Within DFT (r2SCAN), La2AgAl6Si4 in R-3m is found to have a NN Al–Si separation of 2.52 angstrom, a NN Ag–Al separation of 2.57 angstrom and a NN La–Si separation of 3.10 angstrom.

Within DFT (r2SCAN), PdYBaS3 in #63 is found to have a real part of the relative permittivity at 633 nm of 5.3 and an ε2 at 633 nm of 1.3.

Within DFT (r2SCAN), Pd3Ba4Si in #25 is found to have a mean Ba Bader volume of 30.8 Å³, a mean Pd Bader volume of 32.7 Å³ and a mean Si Bader volume of 32.1 Å³.

Within DFT (r2SCAN), MgSrSi in #62 is found to have a pressure coefficient of the band gap dE_g/dP of -35.1 meV/GPa, a calculated dE_g/d ln V of 1.56 eV, a calculated direct-gap volume deformation potential aV of 0.51 eV and a hydrostatic bulk modulus of 44.4 GPa.

Co6OF11 in #1 was studied in r2SCAN+U, where its Weiss temperature θW equals -167 K and its magnon band width equals 41 meV.

RhNi4 in #87 was studied in DFT (r2SCAN), where its enthalpy of formation equals 0.00 eV/atom.

Within DFT (r2SCAN), UNi2SiC in Cmcm is found to have a plasma energy ħω_p of 1.95 eV, an RMS Fermi velocity of 1.59 ×10⁵ m/s, an electrical resistivity times electron MFP of 23.5 ×10⁻¹⁶ Ω m², a minimum plasma frequency of 1.54 eV, a plasma frequency along the direction where it is highest of 2.21 eV and a product of resistivity and electron mean free path along the most favourable axis of 20.0 ×10⁻¹⁶ Ω m².

Within r2SCAN+U, V3Sn3Cr2Li4O16 in #1 is found to have a mean atoms-in-molecules (AIM) charge on Li of 0.89 e, a mean atoms-in-molecules (AIM) charge on Cr of 1.90 e, a mean atoms-in-molecules (AIM) charge on Sn of 2.51 e, a mean atoms-in-molecules (AIM) charge on V of 2.01 e and a mean atoms-in-molecules (AIM) charge on O of -1.31 e.

Within DFT (r2SCAN), AmRa4O5 in #79 is found to have a NN Am–O separation of 2.21 angstrom and a NN Ra–O separation of 2.74 angstrom.

Within DFT (r2SCAN), Al3Au4AgLa2 in #115 is found to have a L* of 81, a color coordinate a* of -2, a CIE 1976 b* coordinate of 9 and a metric chroma C*ab of 9.

Zn5Ag7Sr in #44 was studied in DFT (r2SCAN), where its mean Sr Bader volume equals 18.1 Å³, its mean Ag Bader volume equals 19.4 Å³ and its mean Zn Bader volume equals 14.8 Å³.

CrSeBr in Pmmn was studied in r2SCAN+rVV10, where its effective electron mass in the b direction equals 0.22 m0, its effective electron mass in the a direction equals 6.0 m0 and its effective mass of electrons along the crystallographic c axis equals 12 m0.

Al8Cu2Co in #12 was studied in DFT (r2SCAN), where its L* equals 84, its color coordinate a* equals 1, its CIE 1976 b* coordinate equals -1 and its metric chroma C*ab equals 1.

Within DFT (r2SCAN), silicon disulfide (SiS2) in #24 is found to have an elastic constant C11 of 95.0 GPa, an elastic constant C12 of 3.2 GPa, an elastic constant C13 of 56.7 GPa, an elastic constant C22 of 42.7 GPa, an elastic constant C23 of 20.8 GPa and an elastic constant C33 of 67.8 GPa.

PtIr2W in #40 was studied in DFT (r2SCAN), where its DOS at the Fermi level (SOC included) equals 0.64 per eV per atom and its cohesive energy per atom with spin-orbit coupling (SOC) equals 6.64 eV/atom.

Zn7Mg2 in #166 was studied in DFT (r2SCAN), where its product of resistivity and electron mean free path along the least favourable axis equals 18.0 ×10⁻¹⁶ Ω m².

Within DFT (r2SCAN), YCuSe2 in P1 is found to have a calculated energy band gap of 0.94 eV.

Within DFT (r2SCAN), Mg17YLa in #160 is found to have a volume per atom of 24.3 Å³ per atom.

Ag2Ba2SbAs in #187 was studied in r2SCAN+rVV10, where its density of states effective mass for electrons equals 0.098 m0, its conduction band effective density of states Nc at 300 K equals 7.7e+17 per cm³, its energy offset of the second conduction band from the first equals 0.64 eV, its hole effective mass equals 0.18 m0, its valence-band density-of-states effective mass equals 0.36 m0 and its effective density of states at the valence band edge at 300 K equals 5.3e+18 per cm³.

Sr2OTe in Cmcm was studied in r2SCAN+rVV10, where its elastic constant C44 equals 11.7 GPa, its elastic constant C55 equals 27.2 GPa and its elastic constant C66 equals 35.8 GPa.

Within DFT (r2SCAN), SnMoSb in #70 is found to have a real part of the relative permittivity at 633 nm of 12 and an ε2 at 633 nm of 18.

Within DFT (r2SCAN), La2Pt3Ga4Sn in P-4m2 is found to have an enthalpy of formation of -0.96 eV/atom.

C6H10Cl6O2 in P21/c was studied in r2SCAN+rVV10, where its G-modulus equals 5.0 GPa, its E-modulus equals 12.9 GPa, its ν equals 0.30, its ρ equals 1.78 g/cm3, its hydrostatic bulk modulus equals 10.6 GPa and its universal anisotropy index (5G_V/GR + KV/KR − 6) equals 0.80.

Fe2Pb3F12 in #2 was studied in r2SCAN+U, where its density of states effective mass for electrons equals 23 m0, its conduction band effective density of states Nc at 300 K equals 2.8e+21 per cm³, its energy offset of the next same-spin conduction band equals 0.00 eV, its energy of the opposite-spin conduction band minimum above the CBM equals 0.03 eV, its hole effective mass equals 8.0 m0 and its valence-band density-of-states effective mass equals 7.6 m0.

Ir5Cr4V in #123 was studied in DFT (r2SCAN), where its plasma energy ħω_p equals 4.47 eV, its RMS Fermi velocity equals 3.05 ×10⁵ m/s, its electrical resistivity times electron MFP equals 8.63 ×10⁻¹⁶ Ω m², its minimum plasma frequency equals 3.45 eV, its plasma frequency along the direction where it is highest equals 4.91 eV and its product of resistivity and electron mean free path along the most favourable axis equals 7.18 ×10⁻¹⁶ Ω m².

PuSrCl6 in #148 was studied in r2SCAN+U, where its Pu 6d orbital occupancy per atom equals 2.2, its Pu 5f orbital occupancy per atom equals 4.8, its mean energy of the filled plutonium 5f states measured from the valence band edge equals -1.55 eV, its Cl 3p orbital occupancy per atom equals 5.4 and its mean energy of the filled chlorine 3p states measured from the valence band edge equals -1.32 eV.

silver indium tungstate (AgInW2O8) in #13 was studied in DFT (r2SCAN), where its elastic constant C46 equals -10.1 GPa.

YPdPt4Al2 in I4/mmm was studied in DFT (r2SCAN), where its plasma energy ħω_p equals 4.22 eV, its RMS Fermi velocity equals 7.45 ×10⁵ m/s, its electrical resistivity times electron MFP equals 22.8 ×10⁻¹⁶ Ω m², its minimum plasma frequency equals 4.02 eV, its plasma frequency along the direction where it is highest equals 4.32 eV and its product of resistivity and electron mean free path along the most favourable axis equals 22.3 ×10⁻¹⁶ Ω m².

Cs2LiCrS4 in Fddd was studied in r2SCAN+rVV10, where its zz component of the Cs electric-field-gradient tensor in its principal axis system equals -8.19 ×10²¹ V/m², its quadrupole asymmetry parameter for cesium equals 0.94, its magnitude of the Cs quadrupole coupling constant equals 0.679 MHz, its highest Cs NQR frequency equals 0.132 MHz, its zz component of the Li electric-field-gradient tensor in its principal axis system equals -0.04 ×10²¹ V/m² and its quadrupole asymmetry parameter for lithium equals 0.39.

CoNd2BaS5 in #140 was studied in DFT (r2SCAN), where its volume per atom equals 23.3 Å³ per atom. Experimentally, it has a volume of 22.99 Å³/atom (diffraction).

Ag3CrF7 in Cmmm was studied in hybrid DFT (HSE06), where its calculated bandgap Eg for a single spin orientation equals 3.85 eV.

Within r2SCAN+rVV10, sulphuryl chloride (SO2Cl2) in #43 is found to have a density of states effective mass for electrons of 2.3 m0, a conduction band effective density of states Nc at 300 K of 8.6e+19 per cm³, an energy offset of the second conduction band from the first of 0.45 eV, a hole effective mass of 9.6 m0, a valence-band density-of-states effective mass of 15 m0 and an effective density of states at the valence band edge at 300 K of 1.5e+21 per cm³.